Computed values

WC gives the (001) surface of rock-salt CaTe (Fm-3m) (18.9 Å film) (remark: doubtful: it includes the strain energy of another functional's geometry) a specific surface energy of 0.38 J/m².
WC gives ordered ZnSe0.5Te0.5 (No. 156) an atomic volume of 25.2 Å³/atom.
PET-MAD-S 1.6 (machine-learned potential) predicts that Cs2PtI6 (Fm-3m) has an atomic volume of 42.4 Å³/atom. As measured, it has a volume of 38.59 Å³/atom (diffraction).
rev-vdW-DF2 predicts that an ultrathin sheet of vulcanite CuTe (No. 59) (2-layer stack) (remark: doubtful) has a cleavage energy E_cl of 0.41 J/m².
DFT (r2SCAN) predicts that the (010) surface of ZrPtSi2 (Pmc21) (13.9 Å film) has a density of states within about 0.2 eV of the Fermi energy of 0.604 states/eV per atom.
DFT (LDA) predicts that the (10-10) surface of wurtzite GaN (P63mc) (11.0 Å film) has a calculated minimum direct band gap of 1.766 eV. Experiment gives bulk GaN (hexagonal, P63mc) a band gap of 3.44 eV (298 K).
r²SCAN+SOC predicts that a PtSn4-type IrSn4(001) slab (9.5 Å thick film) (remark: doubtful: it includes the strain energy of another functional's geometry) has a specific surface energy of 0.95 J/m².
DFT (r2SCAN) predicts that Ca3GeO (No. 74) has an a-axis lattice constant of 6.647 Å, a unit-cell edge length b of 9.404 Å and a unit-cell edge length c of 6.671 Å. Measurements on it find a = 6.69, b = 9.45, c = 6.69 Å (powder X-ray diffraction, on the paper's own axes).